CoPtCu₂Au₇O₂ (space group R3m) was studied in r2SCAN+rVV10, where its energy of formation equals -0.34 eV per atom.
Rb₂GeOS₂ (space group C2/m) was studied in hybrid DFT (HSE06), where its calculated least direct gap equals 4.14 eV.
Within DFT (r2SCAN), Tl2MoO4 (space group Fd-3m) is found to have an energy of formation of -1.64 eV per atom.
Within DFT (r2SCAN), lithium nitride (Li₃N) (space group Fm-3m) is found to have a volume of 7.6 Å³ per atom. Experiment gives Li3N (P6/mmm) a volume of 11.36 Å³/atom (diffraction).
niobium antimonide (NbSb) (space group P6/mmm) was studied in a learned potential, which relaxed it where DFT didn't, where its volume, as a learned potential alone relaxes it equals 22.43 Å³ per atom, its formation energy, as a learned potential alone relaxes it equals -0.201 eV per atom and its energy above rivals, as a learned potential alone relaxes it equals 184 meV per atom.
Mo₂AsTeSe₃ (space group P-3m1) was studied in r2SCAN+D4, where its energy of formation equals -0.52 eV per atom.
SbBO₄ (space group I4₁/amd) was studied in DFT (r2SCAN), where its density equals 6.06 g/cm³, its energy above competing phases equals 91 meV/atom and its cohesive energy equals 5.14 eV/atom.
Within DFT-PBEsol, YAg2In (space group Fm-3m) is found to have a phonon-limited resistivity at 300 K along the best direction of 20.38 μΩ cm, a ratio of the highest to the lowest resistivity by direction of 1.00, a phonon-limited resistivity at 77 K by Ziman's formula of 4.39 μΩ cm, a rise of the phonon-limited resistivity with temperature at 300 K of 0.34 % per K, a Drude lifetime of the electrons at 300 K of 10.0 fs and a plasma energy in PBEsol of 4.91 eV.
intermetallic ThAgTl (space group P6₃mc) was studied in DFT-PBEsol, where its density equals 12.17 g/cm³ and its states at Fermi level equals 0.49 per eV per atom.
Within hybrid DFT (HSE06), K2NiF4-type Cs₂CdCl₄ is found to have a calculated band gap of 4.54 eV. Experimentally, Cs2CdCl4 (Ruddlesden-Popper n=1, I4/mmm) has an optical gap of 4.91 eV (nanostructure, 11 nm, diffuse reflectance UV-vis).
Ca₂AlSiH₂ (space group R3m) was studied in r2SCAN with the coupling to phonons, where its Sommerfeld coefficient γ in r2SCAN equals 3.32 mJ/(mol K²).
Within r2SCAN+rVV10, SrTeS2 (space group P-421m) is found to have a density of 4.72 g/cm³, an energy above competing phases of 80 meV/atom and a cohesive energy of 3.84 eV/atom.
Ti₂B₂H₃ (space group R-3m) was studied in DFT (r2SCAN), where its calculated band gap equals 0.00 eV.
TaPtIn (space group F-43m) was studied in DFT (r2SCAN), where its density equals 13.53 g/cm³, its energy above competing phases equals 64 meV/atom and its cohesive energy equals 5.85 eV/atom.
Within rev-vdW-DF2, LiZr₂N₂Br₂ (space group R-3m) is found to have a density of 5.16 g/cm³, an energy above competing phases of 177 meV/atom and a states at Fermi level of 0.38 per eV per atom.
intermetallic Ac₃Ir (space group P-3m1) was studied in r2SCAN with the coupling to phonons, where its Sommerfeld coefficient γ in r2SCAN equals 14.87 mJ/(mol K²).
titanium carbide (Ti₃C₂) (space group Immm) was studied in DFT (r2SCAN), where its volume equals 12.1 Å³ per atom.
Hg₃Ga₂Te₅Br₂ (space group Amm2) was studied in r2SCAN+rVV10, where its energy above competing phases equals 18 meV/atom.
Within hybrid DFT (HSE06), yttrium copper selenide (YCuSe₂) (space group P3m1) is found to have a calculated least direct gap of 2.54 eV, a density of 5.49 g/cm³ and an energy above competing phases of 8 meV/atom. Measurements on YCuSe2 (trigonal, P-3) find a density of 5.57 g/cm³ (X-ray).
Sm3NbO7 (space group Ama2) was studied in DFT (r2SCAN), where its volume equals 14.1 Å³ per atom.
intermetallic RuBe (space group Pm-3m) was studied in DFT-PBEsol, where its volume equals 10.5 Å³ per atom.
calcium arsenide (Ca₃As₂) (space group Pbcn) was studied in DFT (r2SCAN), where its change of the mean refractive index with pressure equals 3.44 10⁻³ per GPa, its largest stress-optic coefficient equals 12.19 per TPa, its largest acousto-optic figure of merit for longitudinal sound equals 3.69 10⁻¹⁵ s³/kg and its largest Brillouin figure n⁷p²/ρv equals 83.3 10⁻⁹ m² s/kg.
lithium zinc germanide (LiZnGe) (space group P-6m2) was studied in DFT (r2SCAN), where its phonon-limited resistivity at 300 K along the best direction equals 13.99 μΩ cm, its ratio of the highest to the lowest resistivity by direction equals 3.76, its phonon-limited resistivity at 77 K by Ziman's formula in r2SCAN equals 2.84 μΩ cm, its rise of the phonon-limited resistivity with temperature at 300 K in r2SCAN equals 0.367 % per K, its Drude lifetime of the electrons at 300 K in r2SCAN equals 16.1 fs and its plasma energy in r2SCAN equals 4.06 eV.
RhVO4 (space group I41md) was studied in r2SCAN+rVV10, where its volume equals 10.1 Å³ per atom.
Within PBEsol, harmonic, rock-salt YTe (space group Fm-3m) (at: X) is found to have a lowest optical phonon at Γ (negative if imaginary) by PBEsol of 177 cm⁻¹, a highest phonon at Γ without the LO shift by PBEsol of 177 cm⁻¹, a lowest phonon among the waves that double the cell (negative if imaginary) by PBEsol of -23 cm⁻¹, a most imaginary phonon (negative, or 0 if there is none) by PBEsol of -23 cm⁻¹, a top of the phonon spectrum by PBEsol of 178 cm⁻¹ and a lowest phonon at X (negative if imaginary) by PBEsol of -23 cm⁻¹.
Within hybrid DFT (HSE06), lithium thallium mercury oxide (LiTlHgO₃) (space group C2/m) is found to have a calculated band gap of 0.85 eV.
rhodium telluride (Rh₂Te₃) (space group R-3) was studied in PBEsol, fully quasi-harmonic, where its mean linear thermal expansion at 300 K in the full quasi-harmonic approximation by PBEsol equals 6.7 10⁻⁶/K.
Within hybrid DFT (HSE06), Li₂Hg₂GeTe₅ (space group C2) is found to have a calculated least direct gap of 1.39 eV, a density of 5.81 g/cm³ and an energy above competing phases of 6 meV/atom.
Within the learned potential PET-MAD, at its own relaxed structure and not DFT's, CsAsSe2 (space group Cm) is found to have a volume in a learned potential, at its own relaxed structure of 43.02 Å³ per atom, a formation energy in a learned potential, at its own relaxed structures of -0.710 eV per atom and an energy above rivals in a learned potential, at its own relaxed structures of 51 meV per atom. In the lab, CsAsSe2 (Pbca) shows a volume of 34.04 Å³/atom (diffraction).
Within DFT (r2SCAN), CaHgGe (space group P63/mmc) is found to have an energy of formation of -0.52 eV per atom.
intermetallic Li₂MgIn₂ (space group P4/mbm) was studied in DFT (r2SCAN), where its density equals 4.25 g/cm³, its energy above competing phases equals 79 meV/atom, its cohesive energy equals 2.16 eV/atom and its states at Fermi level equals 0.27 per eV per atom.
AcGeTe₄ (space group Pmn2₁) (wavelength: 633, thickness: 10) was studied in r2SCAN+D4, where its least plasma energy over polarisations equals 0.26 eV, its reflectance at 633 nm equals 35 %, its plasmonic quality −ε1/ε2 at 633 nm equals 0.00, its lightness L* equals 69, its redness a* equals -5 and its yellowness b* equals -2.